Q: What does PBE give for Cr₃Hf₂ZrN₆ in Amm2, no. 38 (applied [010]–[100] shear of +4.5%)?
A: The magnetic moment is 0.7 Bohr magnetons per atom.

Q: What does PBE give for AuInSe₂ in P3m1, no. 156 (remark: doubtful)?
A: The c-axis lattice parameter is 7.186 Å.

Q: What does MACE-MPA-0 (machine-learned potential) give for SiGe in Cm (+0.8% biaxial strain in the (010) plane)?
A: The softest optical mode frequency at q = 0 (negative if unstable) is 101.0 1/cm.

Q: What does BLYP+D3(BJ) give for θ-alumina?
A: The m_e* is 0.41 m_0.

Q: What does PBEsol give for CrFe₂ in Fmmm, no. 69 (+1% (001) biaxial strain, out-of-plane dimension fixed)?
A: The mean density of states in a window of roughly ±0.4 eV centred on E_F is 0.988 states/eV per atom, the largest on-site spin moment is 2.027 μB, the elastic strain energy is 3.760 meV per atom and the mean in-plane stress σ_∥ (positive = tensile) is 5.480 GPa.

Task: estimate the SevenNet-l3i5+D3(BJ) (machine-learned potential) result for bismuth tantalate in Cmc2₁, no. 36 (+0.75% strain applied along the [100] axis).
Answer: elastic strain energy 0.825 meV per atom and σ (uniaxial, tension positive) 2.537 GPa

Q: What does SevenNet-0 (machine-learned potential) give for Sr3Ru2O7 in I4/mmm (-4.5% uniaxial strain along [110], other dimensions held)?
A: The elastic strain energy is 16.84 meV per atom and the σ (uniaxial, tension positive) is -9.400 GPa.

Q: What does PET-OMat-S (machine-learned potential) give for Nb₂CN in P4/mmm, no. 123 (+3% strain applied along the [100] axis)?
A: The elastic strain energy is 8.304 meV per atom and the σ (uniaxial, tension positive) is 7.887 GPa.

Q: What does optB86b-vdW give for VCrS₄ in P-6m2, no. 187?
A: The mean density of states in a window of roughly ±0.2 eV centred on E_F is 0.323 states/eV per atom, the spin polarization ratio near the Fermi energy is -28.05 % and the largest on-site spin moment is 0.701 μB.

Q: What does PBE give for Au₅As in R32, no. 155?
A: The total DOS at the Fermi energy is 0.306 states/eV per atom.

Task: estimate the PET-MAD-S 1.6 (machine-learned potential) result for ordered Cd₀.₂₅Hg₀.₂₅Zn₀.₅Te in Cm, no. 8 (remark: without LO-TO splitting).
Answer: highest Γ-point phonon frequency 175 1/cm

Q: What does PBE give for BaPbZr2O6 in Pmm2 (+3% biaxial strain in the (100) plane, other dimensions held)?
A: The calculated band gap E_g is 3.3 eV.

Task: estimate the LDA result for zinc metastannate in C2/m, no. 12 (+3% uniaxial deformation along [001], cell otherwise fixed).
Answer: mean NN distance 1.955 Å, minimum first-shell distance around Zn 1.903 Å and maximum distance from Zn to its first-shell neighbors 2.018 Å

Task: estimate the PBEsol result for RbLaSn2S6 in P4/mmm.
Answer: E_f -0.9 eV/atom

Task: estimate the PBEsol result for InBAsSb in Pmm2 (remark: doubtful: it includes the strain energy of another functional's geometry).
Answer: E_f 0.3 eV/atom

Task: estimate the PBE result for KPbCO3F in P-6m2.
Answer: average volume per atom 17 Å3/atom

Q: What does MACE-MPA-0 (machine-learned potential) give for SrCaHf2O6 in P4/mmm (at 6 GPa)?
A: The average volume per atom is 14 Å3/atom.

Task: estimate the HSE06@PBE result for a freestanding sheet of ordered GeS₀.₅Se₀.₅.
Answer: electron affinity χ 3.1 eV

Q: What does PBE give for CdZnSiTe₄ in C2, no. 5?
A: The calculated band gap E_g is 1.5 eV.

Q: What does PBEsol give for rutile titanium dioxide?
A: The elastic constant C33 is 497.1 GPa, the elastic constant C44 is 119.1 GPa and the ν_H is 0.291.
In experiments on TiO2 (P42/mnm), the C33 is 480 GPa, the C44 is 124.43 GPa (rutile, single crystal, 298 K) and the Poisson's ratio is 0.27 (rutile, ceramic, fully dense).

Task: estimate the PBEsol result for CoNi₃Si₄ in Pmc2₁, no. 26 (biaxially strained by +1.6% in the (001) plane).
Answer: average volume per atom 12 Å3/atom

Q: What does HSE06@PBE give for Ag₂PbGeTe₄ in Ama2, no. 40 (-2.4% (001) biaxial strain, out-of-plane dimension fixed)?
A: The calculated band gap E_g is 0.8 eV.

Q: What does PBE+D3 give for ordered InSb₀.₅As₀.₅ in P-4m2, no. 115?
A: The average volume per atom is 32 Å3/atom.

Q: What does PBE give for BaSrMgO₃ in Imm2, no. 44?
A: The calculated direct band gap is 1.651 eV.

Q: What does PBEsol give for PbMgSeTe in R3m, no. 160?
A: The density is 6.755 g/cm^3, the mean NN distance is 2.909 Å, the a-axis lattice constant is 4.214 Å, the c-axis lattice parameter is 21.00 Å and the average Mg-site bond length (6 nearest neighbors) is 2.882 Å.

Task: estimate the PBE result for Ta₃Mo₂C₅ in Immm, no. 71 (biaxially strained by -1% in the (100) plane).
Answer: maximum distance from Ta to its first-shell neighbors 2.217 Å and strain perpendicular to the (100) plane 0.706 %

Q: What does LDA give for KBiTi2O6 in Pmm2?
A: The calculated band gap E_g is 2.6 eV.
In experiments on K0.5Bi0.5TiO3 (alloy, P4mm), the optical gap is 3.01 eV (ceramic, direct-gap Tauc plot, UV-visible Tauc plot).

Q: What does SevenNet-l3i5 (machine-learned potential) give for ScPb₂TaO₆ in Amm2, no. 38?
A: The average volume per atom is 14 Å3/atom.

Q: What does rev-vdW-DF2 give for FeSe in Cmme (+1% biaxial strain in the (001) plane)?
A: The magnetic moment is 0.0 Bohr magnetons per atom.

Q: What does r²SCAN give for cubic Ag2O in Pn-3m?
A: The softest optical mode frequency at q = 0 (negative if unstable) is 44.97 1/cm.

Q: What does LDA give for SrZrCu₄Si₄ in P4mm, no. 99 (in the unit cell of SrZrPd₄Si₄)?
A: The mean density of states in a window of roughly ±0.2 eV centred on E_F is 0.291 states/eV per atom.

Task: estimate the PBE result for HfTi₂N₃ in P-3m1, no. 164 (remark: doubtful: it includes the strain energy of another functional's geometry).
Answer: E_f -1.9 eV/atom